{"formula": "Li2RuO3", "sg": "C2/m", "xc": "SOGGA11", "density of states within about 0.4 eV of the Fermi level [states/eV per atom]": 0.479}
{"formula": "Ti₂TaS₂Se₄", "sg": "P3m1", "case": "on the lattice of Ti2VS2Se4", "xc": "r2SCAN+D3(BJ)", "density of states within about 0.2 eV of the Fermi level [states/eV per atom]": 0.320}
{"formula": "GeC", "sg": "P3m1", "case": "at 5 GPa", "xc": "DFT-r2SCAN", "lowest optical phonon at the zone centre (negative if imaginary) [cm⁻¹]": 105.4}
{"formula": "Ru₃NiAl₄", "sg": "Cmmm", "case": "-0.8% uniaxial strain along [001]", "xc": "PBEsol+DMFT", "largest lasting moment of a d shell in the paramagnet [μB]": 0.069, "largest instantaneous moment of a d shell [μB]": 1.367, "mass enhancement of the quasiparticles": 1.164}
{"formula": "CO₂", "sg": "Cmce", "experiment": "CO2 (Pa-3): Poisson's ratio = 0.26 (80 K); CO2 (solid, Pa-3): Young's modulus = 13.12 GPa (80 K)", "xc": "rVV10", "shear modulus (Hill average) [GPa]": 4.77, "Young's modulus (Hill average) [GPa]": 12.39, "Poisson's ratio (Hill average)": 0.298}
{"formula": "Ir₂NiRhAl₂", "sg": "P4mm", "case": "at 5 GPa", "xc": "DFT-r2SCAN", "volume [Å³/atom]": 13}
{"formula": "Rh₃Ni₅", "sg": "I4̄m2", "xc": "MACE-MPA-0 (machine-learned potential)", "volume [Å³/atom]": 12}
{"formula": "KZr2PbO6", "sg": "C2/c", "xc": "DFT-PBEsol", "volume [Å³/atom]": 18}
{"formula": "Sn₃As₂Se₃Te₃", "sg": "C2/m", "xc": "MACE-MPA-0 (machine-learned potential)", "volume [Å³/atom]": 28}
{"formula": "Ba3ZnO4", "sg": "Amm2", "xc": "DD-r2SCANH", "calculated smallest direct gap [eV]": 4.058}
{"formula": "Ti₃MnS₆", "sg": "R3̄", "xc": "WC", "density of states within about 0.2 eV of the Fermi level [states/eV per atom]": 0.433, "spin polarisation near the Fermi level [%]": -22.53, "largest spin moment on one atom [μB]": 2.754}
{"formula": "CaPbTi₂O₆", "sg": "P4mm", "xc": "r2SCAN+rVV10", "volume [Å³/atom]": 12}
{"formula": "SrRh₂Se₆", "sg": "P3̄1m", "xc": "DFT-r2SCAN", "volume [Å³/atom]": 24}
{"formula": "Cd₃HgS₃Se", "sg": "P4/mmm", "xc": "DFT-HSE06", "remark": "doubtful: it includes the strain energy of another functional's geometry", "formation energy [eV/atom]": -0.4}
{"formula": "Ge₃Se₂S", "sg": "Amm2", "xc": "rev-vdW-DF2", "lowest optical phonon at the zone centre (negative if imaginary) [cm⁻¹]": 61.83}
{"formula": "CaPdNi", "sg": "Imma", "xc": "DFT-PBEsol", "bulk modulus [GPa]": 107}